| compound | space group | case | method | remark | result | lab value |
|---|---|---|---|---|---|---|
| Li4OBr2 | I4/mmm | - | LDA | - | static relative permittivity 11.9 | - |
| scandium tantalum phosphide (ScTaP2) | R-3m | - | PBEsol | - | direction-averaged ρλ 15.50 10⁻¹⁶ Ω m²; ρλ figure of merit for basal-plane transport 13.50 10⁻¹⁶ Ω m²; c-axis resistivity–mean free path product 22.03 10⁻¹⁶ Ω m²; Poisson's ratio ν_H in the Hill approximation 0.257; polycrystalline longitudinal sound velocity 5.988 km/s; shear sound speed (polycrystalline) 3.423 km/s | - |
| Ni-Al compound NiAl5 | C2/m | - | r2SCAN-L | - | average DOS within approximately ±0.2 eV of the Fermi level 0.383 states/eV per atom | - |
| lithium strontium silver antimonide (LiSr2AgSb2) | P-6m2 | - | MACE-MPA-0 (machine-learned potential) | - | G_VRH 26.81 GPa; Young's modulus E in the Hill approximation 65.04 GPa; single-crystal elastic constant C11 84.00 GPa; single-crystal elastic constant C12 22.96 GPa; single-crystal elastic constant C13 22.14 GPa; single-crystal elastic constant C33 48.62 GPa | - |
| ordered Cd0.25Zn0.75Se0.5Te0.5 | Pm | - | Stillinger-Weber (force field) | without LO-TO splitting | maximum zone-center phonon frequency (no LO-TO splitting) 305 cm-1 | - |
| Pb4SnSe2Te3 | R3m | -1.5% biaxial strain in the (0001) plane | GFN1-xTB (tight binding) | - | E(ε) − E(0) 3.303 meV atom⁻¹; mean in-plane stress σ_∥ (positive = tensile) -1.260 GPa | - |
| ordered Mg0.2Hg0.8S0.2Te0.8 | I-4m2 | +0.75% biaxial strain in the (001) plane | MACE-MPA-0 (machine-learned potential) | - | atomic volume 34.7 A^3/atom | - |
| W-Ni-Zn compound WNi6Zn | P4/mmm | - | LDA | - | atomic volume 10.9 A^3/atom | - |
| silver aluminum selenide (AgAlSe2) | P3m1 | - | evGW0@r2SCAN | - | theoretical minimum vertical band gap 2.220 eV | AgAlSe2 (I-42d): band gap 2.55 eV |
| Sc-Rh-Zn compound Sc3RhZn2 | P4/mmm | - | HSE06 | - | average DOS within approximately ±0.4 eV of the Fermi level 0.480 states/eV per atom | - |
| ordered Mg0.5Hg0.5Te | P-4m2 | +1% biaxial strain in the (001) plane, other dimensions held | PET-OMat-S+D3(BJ) (machine-learned potential) | - | softest optical mode frequency at q = 0 (negative if unstable) 29.05 cm-1 | - |
| Sr-Ir-Ga compound SrIrGa3 | I4mm | - | PBEsol | - | formation energy -0.50 eV/atom | - |